First-principles data

Crystal  Symmetry  System  Method  Remark  Result  experimental value
Hf₂TiS₃Se₃  #156  +1.2% biaxial strain in the (0001) plane  PET-OMAD-S+D3(BJ) (machine-learned potential)  -  E(ε) − E(0) 2.589 meV/atom; mean in-plane stress (negative in compression) 1.671 GPa  -
ZrN  P63/mmc  -  PBE  doubtful  DOS within ~0.2 eV of E_F 0.427 states/eV per atom; average electron speed at the Fermi level 6.123 10⁵ m/s  -
ZrMoCN  #156  +1.12% shear strain between [11-20] and [1-100]  PBE  -  DOS within ~0.2 eV of E_F 0.735 states/eV per atom; average electron speed at the Fermi level 3.060 10⁵ m/s; E(ε) − E(0) 0.649 meV/atom; σ_shear 1.620 GPa  -
sodium strontium manganese fluoride (NaSrMn₂F₇)  #74  -  PBE+U  -  largest atomic spin magnetic moment 4.670 μ_B  -
cadmium tin telluride (Cd₃SnTe₄)  #160  on the lattice of SnGe3Te4  PBEsol  -  lowest optical phonon frequency at Γ (imaginary shown as negative) 29.03 1/cm  -
Ca₂TiSiO₆  #123  -  rigid-ion Morse (force field)  -  lowest optical phonon frequency at Γ (imaginary shown as negative) 135.3 1/cm  -
intermetallic CoAu₂Ag  #25  +1.5% biaxial strain in the (001) plane  LDA  -  magnetic moment per atom 0.44 Bohr magnetons per atom  -
ordered Sc₀.₅In₀.₅N  #12  +1.12% shear strain between [100] and [010]  PBEsol  -  calculated minimum direct energy gap 1.399 eV  -
palladium diantimonide  #205  -  PW91  doubtful: it includes the strain energy of another functional's geometry  E_f -0.27 eV/atom  -
Sn₄AsF₄Cl  #8  -  rev-vdW-DF2  doubtful  hole eff. mass (directional harmonic avg.) 0.441 m_e  -
copper thiochromite  #227  -  PBEsol  -  magnetic moment per atom 0.72 Bohr magnetons per atom  saturation moment per atom = 0.654 μB (spinel, 4 K)
WVTe4  -  sheet  PBEsol  -  DOS within ~0.2 eV of E_F 0.599 states/eV per atom; electron spin polarization in an energy window around E_F -18.17 %; average in-plane Young's modulus of the sheet 61.08 N/m; largest atomic spin magnetic moment 0.376 μ_B  -
BiSbTe₃  -  2D slab  PBEsol  -  lattice parameter along the a axis 4.286 Å; b-axis lattice constant 7.454 Å; mean nearest-neighbor separation 3.024 Å; z_max − z_min of the atomic positions 7.466 Å; d_min(Sb–first shell) 2.962 Å; largest Sb–ligand distance in the first coordination shell 3.177 Å  -
NiCuAl  I-4m2  -  MACE-MPA-0 (machine-learned potential)  -  C11 113.3 GPa; C12 92.93 GPa; C13 102.7 GPa; C33 106.8 GPa; C44 1.75 GPa  -
InGaS2  R3m  +2% biaxial strain in the (0001) plane  PBE+D3(BJ)  -  calculated bandgap energy 0.58 eV  -
scandium(III) nitride  #225  at 16 GPa  PET-OMat-S (machine-learned potential)  -  cell volume per atom 10.7 Å³/atom  ScN (Fm-3m) at ambient pressure: volume = 10.94 Å³/atom (diffraction)
MnSnNBi  #156  -  PBEsol  not the ground state  DOS within ~0.2 eV of E_F 0.542 states/eV per atom; average electron speed at the Fermi level 3.643 10⁵ m/s; electron spin polarization in an energy window around E_F -2.38 %; largest atomic spin magnetic moment 3.638 μ_B  -
trisodium nitride  #194  -  CHGNet 0.3.0 (machine-learned potential)  doubtful: the cell is unstable against strain in DFT  C11 41.55 GPa; C12 58.03 GPa; C13 29.16 GPa; C33 91.65 GPa; C44 18.35 GPa  -
intermetallic Pd₂CuSn  #187  on the lattice of Au2CuSn  PBEsol  -  DOS within ~0.2 eV of E_F 0.564 states/eV per atom; average electron speed at the Fermi level 5.311 10⁵ m/s  -
MnSe  R-3m  +1% biaxial strain in the (0001) plane  vdW-DF  -  largest atomic spin magnetic moment 4.369 μ_B  -
Mg₂AsCl  #156  +1.2% biaxial strain in the (0001) plane  PBE+D3(BJ)  -  cell volume per atom 23.2 Å³/atom  -
InSbCl₃I₃  #143  -  MACE-MPA-0+D3(BJ) (machine-learned potential)  -  C11 26.08 GPa; C12 9.81 GPa; C13 2.53 GPa; C33 9.03 GPa; C44 0.02 GPa  -
Ga₄N₃P  #156  -  PBE  -  cell volume per atom 13.8 Å³/atom  -
MgMnTe2  P-4m2  -  HSE06  -  calculated bandgap energy 3.29 eV  -
copper nickel bromide (CuNiBr₄)  -  2D slab  PBEsol  -  DOS within ~0.2 eV of E_F 0.725 states/eV per atom; electron spin polarization in an energy window around E_F -37.14 %; largest atomic spin magnetic moment 1.309 μ_B  -
Al₃N₂As  #44  -  PBEsol  -  ρ 3.785 g cm⁻³; mean nearest-neighbor separation 1.995 Å; lattice parameter along the a axis 3.265 Å; b-axis lattice constant 10.30 Å; lattice parameter c 4.797 Å; d_avg (Al site to first-shell neighbours) 1.926 Å  -
ordered InP₀.₅As₀.₅  #115  +2% biaxial strain in the (110) plane  PBE  -  strain along the (110) plane normal -2.162 %  -
PtSn4  Ccce  +2% biaxial strain in the (001) plane  PBEsol  -  DOS within ~0.2 eV of E_F 0.365 states/eV per atom; E(ε) − E(0) 6.915 meV/atom; mean in-plane stress (negative in compression) 2.318 GPa  -
intermetallic W₂PtNi  #47  +0.5% biaxial strain in the (001) plane  PBE  -  largest Ni–ligand distance in the first coordination shell 2.739 Å; strain along the (001) plane normal -0.335 %  -
intermetallic NaGdGa₆  #123  -1.5% biaxial strain in the (110) plane  PBE  -  DOS within ~0.2 eV of E_F 0.493 states/eV per atom; electron spin polarization in an energy window around E_F -5.95 %; largest atomic spin magnetic moment 6.799 μ_B; E(ε) − E(0) 2.753 meV/atom; mean in-plane stress (negative in compression) -1.456 GPa  -
intermetallic Pt₂NiCu₉  #123  +2.4% shear strain between [001] and [100]  PBE  doubtful  DOS within ~0.4 eV of E_F 0.466 states/eV per atom  -
barium vanadium oxide (BaV₃O₆)  #160  -  PBE+U  -  E_f -2.24 eV/atom  -